Ga7AgCa2 (P-4m2, tetragonal), (110) face by DFT-r2SCAN → work function 3.92 eV
ZnAlAsSe (R3m), (11-20) surface by r²SCAN+rVV10 → semilocal electron affinity 3.63 eV, semilocal ionisation energy 5.71 eV
dihafnium nitride (Hf2N) (P42/mnm, tetragonal) by DFT-r2SCAN → density 13.40 g/cm³, energy above competing phases 10 meV/atom, cohesive energy 7.25 eV/atom, states at Fermi level 0.40 per eV per atom
Nd2SrSe4 (I-42d, tetragonal) by r²SCAN+rVV10 → volume 26.1 Å³/atom
galaxite (manganese aluminate) by DFT-r2SCAN → shear modulus 83 GPa, Young's modulus 218 GPa; vs measured: shear modulus = 88.7 GPa (single crystal, Brillouin scattering)
ZnRuO4 (P2/c) by r²SCAN+U → bulk modulus 161 GPa
SnAu2Mg3 (P4/mmm, tetragonal) by DFT-r2SCAN → bulk modulus 70 GPa
CdAg2GeS4 (Pna21, orthorhombic) by DFT-r2SCAN → binding energy of a hydrogen-like donor 29.5 meV, orbital radius of a hydrogen-like donor 26.5 Å, static permittivity that screens a point charge 9.2
HfGaGe (Cmcm), (010) surface by the study of adsorption in the RPA (on RPBE's orbitals and structures) → energy of CO on one atom less that at its best other site, in the RPA -0.55 eV
cesium tetraperoxotantalate (Cs3Ta(O2)4) (I-42m, tetragonal), (310) face by DFT-r2SCAN (remark: perhaps lowered by a distortion) → surface energy 0.51 J/m2
ScNi2SbO6 (R3, rhombohedral) by DFT-r2SCAN → density 5.84 g/cm³, energy above competing phases -3 meV/atom, cohesive energy 5.30 eV/atom
ordered ZnSe0.5S0.5 (P3m1, trigonal) by DFT-HSE06 → calculated band gap 2.71 eV
Ca23MgSn4O32 (Cmmm) by r²SCANh → calculated band gap 4.77 eV
Al5Ca3Sr4 (P63/mmc, hexagonal) by r²SCAN+rVV10 → bulk modulus 23 GPa
Mn3Ni2O8 (C2/m, monoclinic) by r²SCAN+U → energy of formation -1.67 eV/atom
ZnCu2GeTe3S (Cm, monoclinic) by DFT-r2SCAN → energy of formation -0.28 eV/atom